Formula	Space group	System	Functional	Calculated band gap [eV]	observed
TaPb$_{2}$FeO$_{6}$	No. 12	-	PBEsol+U	1.41	-
ordered K$_{0.5}$Li$_{0.5}$TaO$_{3}$	No. 155	P = 8 GPa	GGA-PBE	2.77	-
cubic TiSrO$_{3}$	No. 221	-	GW (G0W0 from PBE)	3.19	band gap 3.2 eV (powder, photoelectrochemical photocurrent spectrum)
ordered In$_{0.5}$Al$_{0.5}$P$_{0.5}$As$_{0.5}$	No. 25	-0.75% (001) biaxial strain	GGA-PBEsol	1.02	-
PaYO$_{4}$	No. 141	-	AM05	2.91	-
CdPb$_{6}$Se$_{7}$	No. 166	-	GGA-PBE	0.32	-
HfSiC$_{2}$	No. 156	under biaxial strain of -1.5% in the (11$\bar{2}$0) plane, other dimensions fixed	HSE	1.53	-
Hf$_{2}$PbSrO$_{6}$	No. 38	uniaxial strain ε = -2.4% along [010]	GGA-PBE	3.45	-
ordered Ta$_{0.5}$Nb$_{0.5}$O$_{2}$	No. 31	-	GGA-PBEsol	0.00	-
Mo$_{3}$NbS$_{8}$	No. 44	-	r2SCAN+rVV10	0.00	-
ZnTe	R3m	-	AM05+U	1.65	ZnTe (F-43m): band gap 2.26 eV (298 K)
SnSe	-	2D sheet, constrained to the GeSe lattice	HSE06@PBE	1.36	-